Simulation summary

DFT-PBE gives indium aluminum oxide (InAlO3) [P6_3/mmc] a calculated lowest direct bandgap of 2.294 eV. DFT-PBEsol predicts that intermetallic MnFe4 [Fmmm] has a density of states within about 0.2 eV of the Fermi energy of 1.043 states/eV per atom, a spin polarization ratio near the Fermi energy of 42.91 % and a maximum atom-resolved spin moment of 2.165 μB. SevenNet-0 (machine-learned potential) predicts that beryllium magnesium mercury telluride (BeMg3Hg3Te7) [R3m] has a volume per atom of 34 Å³/atom. DFT-PBEsol predicts that strontium zirconium hafnium oxide (Sr2ZrHfO6) [P4mm] has an electron effective mass m* of 0.57 mₑ. TPSS gives cadmium zinc gallium oxide (CdZnGa4O8) [F-43m] a volume per atom of 11 Å³/atom. DFT-PBEsol gives half-Heusler lithium zinc phosphide (+1% strain along the [001] axis, no transverse cell relaxation) a static k value of 15. In the lab, unstrained LiZnP (zincblende, F-43m) shows a static permittivity of 9.6. revPBE+D3(BJ) gives SiO2 [C2/c] (-1.5% uniaxial strain along [001]) a mh* (harmonic average over directions) of 2.323 mₑ. DFT-PBE predicts that wurtzite GaP [P63mc] (remark: without LO-TO splitting) has a highest Γ-point phonon frequency of 356 1/cm. Measurements on GaP (zinc blende, F-43m) find a highest zone-centre phonon of 367.3 cm⁻¹ (300 K, Raman scattering). LDA (VWN) gives Sr2NiTeO6 [I4/m] (remark: not the ground state) a net spin moment of 0.2 μB per atom. DFT-PBE gives ZnGePAs [I2_12_12_1] (-1% [010] uniaxial strain) a strain energy of 0.554 meV/atom and a uniaxial normal stress (compression negative) of -0.774 GPa. HSE06@PBE predicts that γ-germanium(IV) nitride [Fd-3m] has a calculated VBM–CBM gap of 3.4 eV. rev-vdW-DF2 gives zirconium rhenium sulfide (ZrReS4) [P-6m2] a heat of formation of -1.0 eV per atom. PET-OMAD-S+D3(BJ) (machine-learned potential) gives cubic caesium cadmium chloride [Pm-3m] (+3% equibiaxial strain in (001), other strain components zero) a strain energy of 12.88 meV/atom and an average in-plane stress (σxx + σyy)/2 (tensile > 0) of 2.288 GPa. DFT-PBEsol gives GeIn2S2Te2 [I-4m2] (keeping the GeSc2S2Te2 lattice) a density of states within about 0.2 eV of the Fermi energy of 0.269 states/eV per atom. SevenNet-l3i5 (machine-learned potential) predicts that scandium aluminum oxide (Sc3AlO6) [R3] has a modulus of rigidity (Hill average) of 83.79 GPa, an isotropic Young's modulus in the Voigt–Reuss–Hill (VRH) scheme of 217.2 GPa, a c11 of 319.1 GPa, a c12 of 151.8 GPa, a c13 of 108.0 GPa and a c33 of 250.0 GPa. DFT (LDA) gives GaSe (gallium(II) selenide) [P6_3/mmc] ((11-20) plane strained biaxially by +2%) a density of states within about 0.2 eV of the Fermi energy of 0.281 states/eV per atom, a strain energy of 6.970 meV/atom and an average in-plane stress (σxx + σyy)/2 (tensile > 0) of 3.004 GPa.